wurtzite-type AlN with scandium substituted on 16.7% of the cation sites ((0001) film at 0% biaxial strain, one quasi-random Al40Sc8N48 cell) was studied in r2SCAN+rVV10 (remark: not checked against measurements), where its unit-cell edge length a equals 3.180 Å and its cell length c equals 4.997 Å.
polar orthorhombic (Pca21) HfO2 with Al on 6.25% of the cation sites and compensating vacancies on 1.56% of the O sites, with the dopants filling adjacent cation planes in turn, normal to the polar phase's b axis (stress-free, Hf30Al2O63 cell) was studied in LDA (remark: not checked against measurements), where its unit-cell edge length a equals 5.176 Å, its unit-cell edge b equals 4.966 Å and its cell length c equals 4.999 Å.
Within PBEsol, perovskite (BaTiO3)_8 containing 1 substitutional Mg at Ba positions (stress-free, space group P4mm, pseudocubic axes a ≤ b ≤ c) (remark: not checked against measurements) is found to have a unit-cell edge length a of 3.928 Å, a cell parameter along the b axis of 3.928 Å, a unit-cell dimension c of 4.113 Å, a volume per f.u. of 63.47 Å3 and an average cation–anion–cation bond angle between linked octahedra of 171.3 °.
Within r²SCAN, wurtzite-type GaN with neodymium substituted on 8.33% of the cation sites (stress-free, one quasi-random Ga44Nd4N48 cell) (remark: not checked against measurements) is found to have a unit-cell edge length a of 3.250 Å and a cell length c of 5.248 Å.
Within r2SCAN+rVV10, wz-AlN:Li,Hf with 2.08% Li and 4.17% Hf as percentages of all cation sites (stress-free, one quasi-random Al45Hf2LiN48 cell) (remark: not checked against measurements) is found to have a unit-cell edge length a of 3.129 Å and a cell length c of 4.982 Å.
Within r²SCAN, wz-AlN:Li,Si with 12.5% Li and 25% Si as percentages of all cation sites (stress-free, one quasi-random Al30Si12Li6N48 cell) (remark: not checked against measurements) is found to have a unit-cell edge length a of 3.077 Å and a cell length c of 4.932 Å.
wurtzite Al0.67Sc0.33N with Y on 8.33% of the cation sites ((0001) film at +3% biaxial strain, one quasi-random Al28Sc16Y4N48 cell) was studied in r²SCAN (remark: not checked against measurements), where its unit-cell edge length a equals 3.429 Å and its cell length c equals 4.818 Å.
As measured, YCu5 (P6/mmm) has a = 4.984, c = 4.117 Å (diffraction). Within r²SCAN, CaCu5-type YCu5 [P6/mmm] is found to have a lattice parameter along the a axis of 4.9943 Å and a cell length c of 4.0368 Å.
In the lab, AuGa2 (Fm-3m) shows a = 6.055 Å (4.2 K). AuGa2 [Fm-3m] was studied in PBEsol, where its lattice parameter along the a axis equals 6.085 Å.
Within LDA, the perovskite modification of CaTiO3 ((001) film clamped to the lattice of LaNiO3, space group P21/m, pseudocubic axes a ≤ b) (remark: not checked against measurements) is found to have a unit-cell edge length a of 3.759 Å, a cell parameter along the b axis of 3.759 Å, a unit-cell dimension c of 3.776 Å, a volume per f.u. of 53.34 Å3, an average cation–anion–cation bond angle between linked octahedra of 152.9 ° and a maximum angular distortion of the unit cell from 90° of 1.2 °.
Within PBEsol, rock salt GaN with Zn on 8.33% of the cation sites and Ti on 8.33% of the cation sites (stress-free, one quasi-random Ga40Zn4Ti4N48 cell) (remark: not checked against measurements) is found to have a unit-cell edge length a of 4.233 Å.
Within r²SCAN, Y-doped polar orthorhombic ZrO2 (Pca2₁) with Y on 6.25% of cation sites and charge-compensating vacancies on 1.56% of O sites ((001) film at +1% biaxial strain, one quasi-random Zr30Y2O63 cell) (remark: not checked against measurements) is found to have a unit-cell edge length a of 5.349 Å, a unit-cell edge b of 5.138 Å and a cell length c of 5.096 Å.
polar orthorhombic (Pca21) Hf0.5Zr0.5O2 with Ba on 6.25% of the cation sites and compensating vacancies on 3.12% of the O sites (stress-free, one quasi-random Hf15Zr15Ba2O62 cell) was studied in HSE06 (remark: not checked against measurements), where its unit-cell edge length a equals 5.303 Å, its unit-cell edge b equals 5.050 Å and its cell length c equals 5.134 Å.
wurtzite AlN with germanium substituted on 18.8% of cation sites and a compensating cation-vacancy concentration of 6.25% of cation sites (stress-free, one quasi-random Al36Ge9N48 cell) was studied in LDA (remark: not checked against measurements), where its unit-cell edge length a equals 3.099 Å and its cell length c equals 4.973 Å.
Within r2SCAN+rVV10, AlN in the flat-layer P6_3/mmc-type hexagonal structure (planarity imposed), 16.7% of cation sites occupied by La (clamped to the wurtzite phase's (0001) plane at 0% biaxial strain, one quasi-random Al40La8N48 cell) (remark: not checked against measurements) is found to have a unit-cell edge length a of 3.245 Å and a cell length c of 5.201 Å.
Experiment gives InMg (P4/mmm) a = 3.239, c = 4.392 Å (diffraction). CuAu-type InMg was studied in RPBE, where its lattice parameter along the a axis equals 3.321 Å and its cell length c equals 4.4415 Å.
Within LDA, polar o-HfO2 with 6.25% of the cations replaced by Sn ((111) film at +2% biaxial strain, one quasi-random Hf30Sn2O64 cell) (remark: not checked against measurements) is found to have a unit-cell edge length a of 5.239 Å, a unit-cell edge b of 5.015 Å and a cell length c of 5.030 Å.
Al-doped polar orthorhombic HfO2 (Pca2₁) with Al on 12.5% of cation sites and charge-compensating vacancies on 3.12% of O sites ((111) film at 0% biaxial strain, one quasi-random Hf28Al4O62 cell) was studied in PBEsol (remark: not checked against measurements; a more distorted form of the stress-free polar phase is lower), where its unit-cell edge length a equals 5.242 Å, its unit-cell edge b equals 4.968 Å and its cell length c equals 5.019 Å.
Within PBEsol, polar orthorhombic (Pca21) ZrO2 with Si on 6.25% of the cation sites and uncompensated vacancies on 3.12% of the O sites (stress-free, one quasi-random Zr30Si2O62 cell) (remark: not checked against measurements) is found to have a unit-cell edge length a of 5.250 Å, a unit-cell edge b of 5.030 Å and a cell length c of 5.038 Å.
Within r2SCAN+rVV10, Hf0.5Zr0.5O2 in the polar orthorhombic Pca2_1 structure with Gd replacing 6.25% and Ga replacing 6.25% of the cations, charge-balanced by vacancies on 3.12% of the O sites (stress-free, one quasi-random Hf14Zr14Gd2Ga2O62 cell) (remark: not checked against measurements) is found to have a unit-cell edge length a of 5.244 Å, a unit-cell edge b of 5.067 Å and a cell length c of 5.079 Å.
Experimentally, PbTaSe2 (P-6m2) has a = 3.44, c = 9.35 Å (diffraction). Within PBEsol, PbTaSe2 [P-6m2] (remark: the lattice has imaginary phonons at 295 K in one or more functionals) is found to have a lattice parameter along the a axis of 3.423 Å and a cell length c of 9.346 Å.
a random wurtzite Al0.833Y0.167N alloy was studied in r²SCAN, where its unit-cell edge length a equals 3.227 Å, its lattice constant c equals 5.089 Å, its average Al-N bond length equals 1.914 Å and its average N-Y bond length equals 2.205 Å.
Within r²SCAN, wurtzite-type Al0.75Sc0.25N with lutetium substituted on 4.17% of the cation sites (stress-free, one quasi-random Al34Sc12Lu2N48 cell) (remark: not checked against measurements) is found to have a unit-cell edge length a of 3.248 Å and a cell length c of 5.031 Å.
La7Pt3 [P63mc] was studied in r²SCAN, where its lattice parameter along the a axis equals 10.349 Å and its cell length c equals 6.620 Å.